Ag4CdMg3 (Im-3m, No. 229) by LDA (remark: doubtful: it includes the strain energy of another functional's geometry) → enthalpy of mixing ΔH_mix from the Pm-3m end members MgAg and CdAg -7.434 meV/atom
zinc-blende GaAs (F-43m), +1.5% biaxial strain in the (111) plane by PBEsol → minimum optical phonon frequency ω_min at the Γ point (imaginary modes negative) 257.8 cm⁻¹, average lattice thermal conductivity at 300 K 32.88 W m-1 K-1, κ_lat ⊥ c at 300 K 32.27 W m-1 K-1, c-axis phonon thermal conductivity κph at T = 300 K 34.08 W m-1 K-1, Tr(κL)/3 at 300 K with zero isotopic mass variance 33.52 W m-1 K-1; vs experiment: unstrained GaAs (F-43m): thermal conductivity = 46 W/(m K) (typical value), thermal conductivity = 0.455 W/(cm K), or 45.5 W/(m K)
AsLi3 (P63/mmc, No. 194), +2% uniaxial strain along [0001] by PET-OMat-S (machine-learned potential) → strain energy per atom 1.825 meV/atom, uniaxial stress σ (positive in tension) 1.730 GPa
TaW3 (Cmmm) by PBEsol → cell volume per atom 16 Å³/atom
F2Sr (Fm-3m, No. 225), on the lattice of HgF2 by r2SCAN → CBM effective mass 0.53 m_0
Ca2IP (R-3m, No. 166) by PBEsol → cell volume per atom 29 Å³/atom; vs experiment: volume = 29.75 Å³/atom (diffraction)
ClO3Rb (R3m, No. 160) by GW (G₀W₀@PBE) → computed minimum direct band gap 8.609 eV
alpha-Li2O, +1.2% biaxial strain in the (111) plane by PBEsol → cell volume per atom 8 Å³/atom; vs experiment: unstrained Li2O (Fm-3m): volume = 8.22 Å³/atom (diffraction)
AlN by PBEsol → mh* (harmonic average over directions) 0.656 m_0, modulus of rigidity (Hill average) 119.8 GPa, Young's modulus (Voigt–Reuss–Hill average) 300.1 GPa, elastic stiffness constant C11 381.2 GPa, elastic stiffness constant C12 137.8 GPa, elastic stiffness constant C13 107.5 GPa; vs experiment: shear modulus = 128 GPa (isotropic average), Young's modulus = 308 GPa (ceramic, 298 K, dense), C11 = 410.5 GPa (single crystal, 300 K), C12 = 148.5 GPa (single crystal, 300 K), C13 = 99 GPa (wurtzite, 298 K)
N2SiZn (P3m1, No. 156) by PET-OMAD-S (machine-learned potential) → incompressibility 182 GPa
CaSn (Cmcm) by LDA → cell volume per atom 28 Å³/atom
LaNaS2 (R-3m, No. 166) by PBEsol (remark: without LO-TO splitting) → ω_max(Γ) 242 cm⁻¹